Calculated properties

Calculations on C40 CrSi₂ with PET-OMAD-S (machine-learned potential) (remark: without LO-TO splitting) yield a highest Γ-point phonon frequency of 468 cm-1. As measured, it has a highest zone-centre phonon of 456 cm⁻¹ (the highest Raman-active mode, at 295 K, by Raman spectroscopy, on a single crystal).